Simulation summary

Q: What does r2SCAN give for GdCu in Pm-3m?
A: The B0 is 71 GPa.

Q: What does r2SCAN+rVV10 give for LiAgFe₂Te₄ in P222, orthorhombic?
A: The volume is 28.3 Å^3/atom.

Q: What does r2SCAN give for MoP₄ in C2/c, monoclinic?
A: The E_form is -0.40 eV per atom.

Task: estimate the r2SCAN result for MgCd₃B₄O₁₀ in P1, triclinic.
Answer: volume 10.7 Å^3/atom

Q: What does HSE06+D3 give for Ni(NH₃)₂I₂ in Imm2, orthorhombic?
A: The calculated band-gap energy is 2.97 eV.

Q: What does AFQMC on cohesion (with the RPA's size correction) give for Cu2MgS2 in P-3m1?
A: The AFQMC atomization energy per atom is 3.71 eV per atom and the fraction of the cohesive energy due to electron correlation is 45 %.

Q: What does r2SCAN give for K₃NiSiO₅ in Pc, monoclinic?
A: The volume is 17.4 Å^3/atom.

Q: What does r2SCANh give for CrAs₂O₇ in P1, triclinic?
A: The maximum local magnetic moment is 1.68 Bohr magnetons, the Js is 0.20 T and the energy gain of the FM state over the most stable alternative spin configuration is 0.0 meV per magnetic atom.

Task: estimate the PBE result for Mg₄Au₅Sn₄ in P4̄3m, cubic.
Answer: magnetic moment 0.00 Bohr magnetons per atom

Task: estimate the r2SCAN+U result for CoCrO₄ in F4̄3m, cubic.
Answer: volume 22.9 Å^3/atom
As measured, CoCrO4 (Cmcm) has a volume of 11.92 Å³/atom (diffraction).

Task: estimate the r2SCAN+D4 result for V2F7 in P2/c.
Answer: D_calc 3.29 g cm⁻³

Q: What does r2SCAN give for Co4MnSe4 in P-42m?
A: The E_form is -0.27 eV per atom.

Task: estimate the r2SCAN+U result for CrRuCl₆ in R3̄, rhombohedral.
Answer: E_form -1.08 eV per atom

Task: estimate the PBE result for Li4TiO4 in Cmcm.
Answer: volume 10.2 Å^3/atom

Q: What does r2SCAN give for Gd₃Sn₂Si in Cmcm, orthorhombic?
A: The maximum local magnetic moment is 7.22 Bohr magnetons, the Js is 0.00 T, the magnitude of the spin polarisation of the Fermi-level density of states is 0.0 % and the energy gain of the FM state over the most stable alternative spin configuration is -14 meV per magnetic atom.

Q: What does r2SCAN give for Fe₈Ru₃Ir₅ in Pm3̄m, cubic?
A: The volume is 13.3 Å^3/atom.